DFT results

Q: What does RPBE give for VTa3N4O4 (space group Cm) (-3% uniaxial strain along [010])?
A: The calculated direct band gap is 1.328 eV.

Q: What does DFT (LDA) give for Cu3AgO2 (space group Cmce) (+1% biaxial strain in the (001) plane)?
A: The calculated direct band gap is 0.595 eV.

In the lab, unstrained Ta2O5 (Amm2) shows a band gap of 4.0 eV (powder, diffuse reflectance).
Task: estimate the DFT-r2SCAN result for Ta2O5 (space group C2/m) (-1.5% biaxial strain in the (001) plane, other dimensions held).
Answer: calculated direct band gap 2.600 eV

Task: estimate the mBJ result for HfTiS4 (space group P-4m2) (at 12 GPa).
Answer: calculated direct band gap 0.969 eV

Q: What does DFT-PBEsol give for WTiO5 (space group I4mm)?
A: The calculated direct band gap is 0.678 eV.

Task: estimate the DFT-HSE06 result for ordered GeTe0.75Se0.25 (space group R3m).
Answer: calculated direct band gap 0.328 eV

Task: estimate the PBE0 result for ordered Sn0.5Ge0.5Se0.5Te0.5 (space group Pmn2_1).
Answer: calculated direct band gap 1.524 eV

Q: What does RPBE give for SnHf3O8 (space group P-4m2)?
A: The calculated direct band gap is 2.821 eV.

Task: estimate the HSEsol result for ScYSi2O7 (space group C2) (+1.6% biaxial strain in the (100) plane).
Answer: calculated direct band gap 6.677 eV

As measured, GaAl3O6 (alloy, R-3c) has a band gap of 7.88 eV (film, XPS energy-loss onset).
Q: What does mBJ give for GaAl3O6 (space group Pm)?
A: The calculated direct band gap is 5.117 eV.

When BeTe (F-43m) is measured, the smallest direct gap is 4.1 eV (298 K).
Task: estimate the GW (G0W0@PBE) result for wurtzite beryllium telluride.
Answer: calculated direct band gap 3.749 eV

Q: What does PBE+D3 give for BaFCl (space group F-43m)?
A: The calculated direct band gap is 5.878 eV.